DFT-PBEsol gives ordered W0.5Mo0.5Si2 (No. 12) (uniaxial strain ∥ [001]: +3%) a cell parameter a of 8.459 Å, a unit cell dimension b of 3.174 Å, a lattice constant c of 6.588 Å, a mass density of 7.993 g/cc, an average nearest-neighbour interatomic distance of 2.584 Å and a shortest Mo nearest-neighbour distance of 2.610 Å.
PBE+D3(BJ) gives PtZrSe4 (No. 10) a cell parameter a of 5.892 Å, a unit cell dimension b of 3.753 Å, a lattice constant c of 6.039 Å, a mass density of 7.499 g/cc, an average nearest-neighbour interatomic distance of 2.583 Å and a lattice angle β of the conventional cell of 92.97 deg.
DFT-PBEsol predicts that MnTiCaSrO6 (No. 47) (ε_biax = -1.5% in the (001) plane) has a cell parameter a of 3.768 Å, a unit cell dimension b of 5.280 Å, a lattice constant c of 5.428 Å, a mass density of 5.021 g/cc, an average nearest-neighbour interatomic distance of 2.024 Å and a shortest Ti nearest-neighbour distance of 1.884 Å.
DFT-PBE gives Cr2Sc3Si3 (No. 63) a cell parameter a of 3.954 Å, a unit cell dimension b of 10.50 Å and a lattice constant c of 13.05 Å.
DFT-r2SCAN predicts that CaCO3 (Pnma) (-1.6% biaxial strain in the (001) plane) has a cell parameter a of 6.496 Å, a unit cell dimension b of 8.381 Å, a lattice constant c of 4.555 Å, a mass density of 2.681 g/cc, an average nearest-neighbour interatomic distance of 1.502 Å and a shortest C nearest-neighbour distance of 1.284 Å. Experiment gives CaCO3 (Pnma) a = 5.742, b = 4.963, c = 7.968 Å (diffraction, on the paper's own axes). Experiment gives unstrained CaCO3 (aragonite, Pnma) a density of 2.95 g/cm³.
DFT-PBEsol gives ordered NbZr0.5Ti0.5O4 (No. 25) a cell parameter a of 3.505 Å, a unit cell dimension b of 3.506 Å, a lattice constant c of 10.13 Å, a mass density of 6.041 g/cc and an average nearest-neighbour interatomic distance of 2.003 Å.
DFT-PBE gives Ti2AlCuO6 (No. 146) (uniaxial strain ∥ [1-100]: -1%) a cell parameter a of 5.022 Å, a lattice constant c of 13.66 Å, a mass density of 4.679 g/cc, an average nearest-neighbour interatomic distance of 1.905 Å, a shortest Al nearest-neighbour distance of 1.904 Å and a longest Al bond length in the first coordination shell of 2.000 Å.
DFT-PBE predicts that Ir3Cu3Al2 (R-3m) has a cell parameter a of 4.324 Å, a lattice constant c of 20.52 Å, a mass density of 12.31 g/cc and an average nearest-neighbour interatomic distance of 2.539 Å.
DFT-r2SCAN gives Zr2Ti2NbN5 (C2/m) (-3% biaxial strain in the (001) plane) a cell parameter a of 10.05 Å, a unit cell dimension b of 3.035 Å, a lattice constant c of 7.835 Å, a mass density of 7.034 g/cc, an average nearest-neighbour interatomic distance of 2.134 Å and a shortest Ti nearest-neighbour distance of 2.074 Å.
DFT-PBE gives TaNbTe8 (P422) a cell parameter a of 6.633 Å, a lattice constant c of 6.928 Å, a mass density of 7.053 g/cc and an average nearest-neighbour interatomic distance of 2.900 Å.
DFT-PBEsol gives In3Au3Hf2 (No. 38) a cell parameter a of 4.815 Å, a unit cell dimension b of 6.216 Å, a lattice constant c of 10.38 Å, a mass density of 13.82 g/cc and an average nearest-neighbour interatomic distance of 2.893 Å.
DFT-PBE predicts that Bi2NdO4Br (No. 123) has a cell parameter a of 3.968 Å, a lattice constant c of 9.407 Å, a mass density of 7.915 g/cc and an average nearest-neighbour interatomic distance of 2.450 Å. In the lab, it shows a = 3.928, c = 9.219 Å (diffraction).
DFT-PBEsol predicts that Sn9Pb (No. 5) (P = 4 GPa) (remark: doubtful: the k-mesh, or the interpolation on it, may be too coarse) has a cell parameter a of 10.20 Å, a unit cell dimension b of 8.217 Å and a lattice constant c of 6.133 Å.
PBE+U gives Co3KCs2F9 (No. 194) a cell parameter a of 6.113 Å and a lattice constant c of 14.73 Å.
DFT-PBE predicts that NiCo2Ir (No. 123) (P = 12 GPa) has a cell parameter a of 2.564 Å, a lattice constant c of 6.920 Å, a mass density of 13.46 g/cc, an average nearest-neighbour interatomic distance of 2.477 Å, a shortest Ir nearest-neighbour distance of 2.564 Å and a longest Ir bond length in the first coordination shell of 2.566 Å.
DFT-PBEsol predicts that Ti2PbSrO6 (No. 25) (ε_biax = +0.8% in the (100) plane) has a cell parameter a of 3.872 Å, a unit cell dimension b of 7.859 Å, a lattice constant c of 4.027 Å, a mass density of 6.592 g/cc, an average nearest-neighbour interatomic distance of 2.025 Å and a shortest Pb nearest-neighbour distance of 2.503 Å.
DFT-PBE gives Hf3TiO8 (P-4m2) a cell parameter a of 3.548 Å, a lattice constant c of 10.49 Å, a mass density of 8.944 g/cc and an average nearest-neighbour interatomic distance of 2.021 Å.
PBE+D3(BJ) predicts that Mn3VO8 (No. 166) (uniaxial strain ∥ [11-20]: +0.75%) has a cell parameter a of 5.780 Å, a lattice constant c of 13.61 Å, a mass density of 4.330 g/cc, an average nearest-neighbour interatomic distance of 1.919 Å, a shortest V nearest-neighbour distance of 1.924 Å and a longest V bond length in the first coordination shell of 1.933 Å.
DFT-PBEsol predicts that Mn2GeMoO7 (Cm) (-3% biaxial strain in the (001) plane) has a cell parameter a of 6.329 Å, a unit cell dimension b of 8.465 Å, a lattice constant c of 5.217 Å, a mass density of 4.724 g/cc, an average nearest-neighbour interatomic distance of 1.822 Å and a shortest Ge nearest-neighbour distance of 1.750 Å.
DFT-PBE gives D022-TiGa3 (I4/mmm) a cell parameter a of 3.803 Å, a lattice constant c of 8.813 Å, a mass density of 6.699 g/cc, an average nearest-neighbour interatomic distance of 2.689 Å, a shortest Ti nearest-neighbour distance of 2.689 Å and a longest Ti bond length in the first coordination shell of 2.910 Å. In experiments on it, a = 3.79 Å (TiAl3 type (DO22)).
DFT-PBE gives CoRh6Mn (No. 187) (uniaxial strain ∥ [1-100]: -1.2%) a cell parameter a of 5.359 Å, a lattice constant c of 4.318 Å, a mass density of 11.22 g/cc, an average nearest-neighbour interatomic distance of 2.647 Å, a shortest Mn nearest-neighbour distance of 2.652 Å and a longest Mn bond length in the first coordination shell of 2.711 Å.
DFT (LDA) predicts that orthorhombic magnesium germanium nitride (No. 33) (ε_biax = +3% in the (100) plane) has a cell parameter a of 5.339 Å, a unit cell dimension b of 6.759 Å, a lattice constant c of 5.287 Å, a mass density of 4.350 g/cc, an average nearest-neighbour interatomic distance of 1.918 Å and a shortest N nearest-neighbour distance of 1.863 Å. Measurements on MgGeN2 (Pna21) find a = 5.502, b = 6.625, c = 5.184 Å (293 K, powder XRD, on the paper's own axes). Measurements on unstrained MgGeN2 (Pna21) find a density of 4.41 g/cm³ (X-ray density, X-ray powder diffraction).
DFT-PBE gives cubic Laves phase Ir2Sr (uniaxial strain ∥ [111]: -3.6%) a cell parameter a of 7.725 Å, a mass density of 13.62 g/cc, an average nearest-neighbour interatomic distance of 2.837 Å, a shortest Sr nearest-neighbour distance of 3.138 Å, a longest Sr bond length in the first coordination shell of 3.382 Å and an average transverse strain of 1.251 %. When unstrained Ir2Sr (C15, Fd-3m) is measured, a = 7.7 Å.
DFT-PBEsol gives ordered In0.5Al0.5N (No. 8) (ε_biax = -0.8% in the (001) plane) a cell parameter a of 12.08 Å, a unit cell dimension b of 3.277 Å, a lattice constant c of 7.967 Å, a mass density of 5.547 g/cc, an average nearest-neighbour interatomic distance of 1.952 Å and a shortest Al nearest-neighbour distance of 1.851 Å.
DFT-PBEsol gives GaTaP (No. 189) (uniaxial strain ∥ [0001]: +0.5%) a cell parameter a of 6.904 Å, a lattice constant c of 3.361 Å, a mass density of 10.11 g/cc, an average nearest-neighbour interatomic distance of 2.583 Å, a shortest P nearest-neighbour distance of 2.522 Å and a longest P bond length in the first coordination shell of 2.714 Å.
DFT-PBEsol predicts that Re2MoO9 (No. 123) has a cell parameter a of 3.772 Å, a lattice constant c of 11.33 Å, a mass density of 6.307 g/cc, an average nearest-neighbour interatomic distance of 1.877 Å, a shortest Mo nearest-neighbour distance of 1.886 Å and a longest Mo bond length in the first coordination shell of 1.917 Å.
PBE+D3(BJ) predicts that CaCdCl4 (C2/m) has a cell parameter a of 11.71 Å, a unit cell dimension b of 3.972 Å, a lattice constant c of 6.846 Å, a mass density of 3.131 g/cc, an average nearest-neighbour interatomic distance of 2.670 Å and a lattice angle β of the conventional cell of 101.3 deg.
DFT-PBEsol predicts that TiNbSrBaO6 (No. 99) (ε_biax = -2.4% in the (001) plane) has a cell parameter a of 3.905 Å, a lattice constant c of 8.110 Å, a mass density of 6.199 g/cc, an average nearest-neighbour interatomic distance of 2.120 Å, a shortest O nearest-neighbour distance of 1.953 Å and a longest O bond length in the first coordination shell of 2.069 Å.
rev-vdW-DF2 predicts that Ge4SSe3 (Pm) (-0.5% biaxial strain in the (001) plane) has a cell parameter a of 4.351 Å, a unit cell dimension b of 3.823 Å, a lattice constant c of 10.95 Å, a mass density of 5.104 g/cc, an average nearest-neighbour interatomic distance of 2.540 Å and a shortest Ge nearest-neighbour distance of 2.435 Å.
DFT-PBE predicts that ordered In0.2Al0.8P (No. 160) (uniaxial strain ∥ [0001]: -1%) has a cell parameter a of 3.962 Å, a lattice constant c of 48.02 Å, a mass density of 2.881 g/cc, an average nearest-neighbour interatomic distance of 2.385 Å, a shortest Al nearest-neighbour distance of 2.354 Å and a longest Al bond length in the first coordination shell of 2.407 Å.
DFT-PBEsol gives TlCr2 (No. 139) a cell parameter a of 3.033 Å, a lattice constant c of 9.547 Å, a mass density of 11.66 g/cc, an average nearest-neighbour interatomic distance of 2.537 Å, a shortest Cr nearest-neighbour distance of 2.383 Å and a longest Cr bond length in the first coordination shell of 2.383 Å.
DFT-PBEsol predicts that MgZnO2 (P3m1) has a cell parameter a of 3.267 Å, a lattice constant c of 5.130 Å, a mass density of 4.261 g/cc, an average nearest-neighbour interatomic distance of 1.973 Å, a shortest Mg nearest-neighbour distance of 1.965 Å and a longest Mg bond length in the first coordination shell of 1.989 Å.